First-principles data

* spinel ZnGa2O4: GGA-PBE electronic permittivity 4.29; vs experiment: electronic permittivity = 3.78 (single crystal, infrared ellipsometry)
* wulfenite (PbMoO4) [I41/a]: PBE+U electronic permittivity 5.07
* SrGa2S4 [Fddd], on the r2SCAN+rVV10 structure: r²SCAN electronic permittivity 4.90
* rutile TiO2: r²SCAN+D3 electronic permittivity 6.99; vs experiment: electronic permittivity = 7.37 (rutile, weighted mean over directions)
* BaGa2Ge2O8 [P2_1/c]: GGA-PBEsol electronic permittivity 3.11
* cubic Na2WO4: HSE electronic permittivity 2.63
* weissbergite (TlSbS2) [P-1]: DFT-LDA electronic permittivity 14.2; vs experiment: electronic permittivity = 10.732 (300 K, refractive index dispersion)
* diamond cubic Si [Fd-3m]: r²SCAN0 electronic permittivity 10.6; vs experiment: electronic permittivity = 12 (rounded value)
* KDP-type NH6AsO4, on the r2SCAN+rVV10 structure: r²SCAN electronic permittivity 2.50
* gadolinium orthoferrite (GdFeO3): revPBE electronic permittivity 10.3
* perovskite BaZrS3: r²SCAN electronic permittivity 8.21
* rock-salt CaS [Fm-3m]: HSE electronic permittivity 4.44
* rock-salt RbCl: BLYP electronic permittivity 2.22; vs experiment: electronic permittivity = 2.19 (rock-salt, square of optical refractive index)
* NiO [Fm-3m]: revPBE+D3 (remark: D3 may have made this false) electronic permittivity 15.9; vs experiment: electronic permittivity = 5.7 (experimental column of Table I)
* tetragonal spinel LiZnNbO4: DFT-LDA electronic permittivity 4.64
* corundum-type Mg4Ta2O9 [P-3c1]: RPBE electronic permittivity 3.78
* cubic Sc2O3: r²SCAN electronic permittivity 4.25; vs experiment: electronic permittivity = 4 (from n squared)
* CaWO4 [I4_1/a]: r²SCAN electronic permittivity 3.61; vs experiment: electronic permittivity = 3.4 (in the basal plane)
* bromargyrite (AgBr): DFT-LDA electronic permittivity 6.93; vs experiment: electronic permittivity = 4.62 (NaCl type)
* Bi2ZnB2O7 [Pba2]: r²SCAN0 electronic permittivity 3.89
* MgTa2O6 [P42/mnm], on the r2SCAN+rVV10 structure: r²SCAN electronic permittivity 4.69
* Bi2O2Se [I4/mmm], on the r2SCAN structure: HSE (remark: on the structure from r²SCAN) electronic permittivity 10.4; vs experiment: electronic permittivity = 13.3 (single crystal, in the basal plane, infrared reflectivity fit)
* Sr2CuO2Br2 [I4/mmm], on the r2SCAN+D3 structure: HSE (remark: on the structure from r²SCAN+D3) electronic permittivity 3.96
* NaCl-type RbBr: revPBE+D3 electronic permittivity 2.45; vs experiment: electronic permittivity = 2.33 (rock-salt, square of optical refractive index)